Computed values

Compound, Space group, Theory, Remark, Formation enthalpy [eV atom⁻¹], experimental value
MgScPtAg, F-43m, AM05, doubtful: it includes the strain energy of another functional's geometry, -0.7, -
TaWS2Te2, P3m1, HSE06, doubtful: it includes the strain energy of another functional's geometry, -0.6, -
LaScSb, I4/mmm, PBEsol, -, -0.9, -
YVN2, R-3m, r2SCAN+SOC, -, -1.4, -
TiPt3S3Se5, Pm, rVV10, -, -0.6, -
CaZrPt2, P4/mmm, r2SCAN+rVV10, doubtful: it includes the strain energy of another functional's geometry, -1.1, -
In4PN2Sb, Pm, HSE06, -, 0.1, -
AgAsSe, Pnma, PET-MAD-S 1.6 (machine-learned potential), -, -0.1, -
AlSnO3, P-31m, LAK, doubtful: it includes the strain energy of another functional's geometry, -2.4, -
SnTe, P3m1, LAK, doubtful: it includes the strain energy of another functional's geometry, -0.1, "SnTe (Fm-3m): formation enthalpy = -60.6 kJ/mol, or -0.314 eV per atom (give or take 0.043, at 298 K, by mass spectrometry of the vapour)"
InAl4BP6, P3m1, PBEsol, -, -0.3, -
SnMo3Se2Te6, P3m1, rVV10, -, -0.2, -
WPtCu, P4/nmm, LAK, doubtful: it includes the strain energy of another functional's geometry, -0.1, -
YPt3B2, P6/mmm, HSE06, doubtful: it includes the strain energy of another functional's geometry, -0.7, -
BaCrF6, R-3, vdW-DF-C09, doubtful: it includes the strain energy of another functional's geometry, -3.1, -
GaGeSb, R-3m, r2SCAN, -, -0.1, -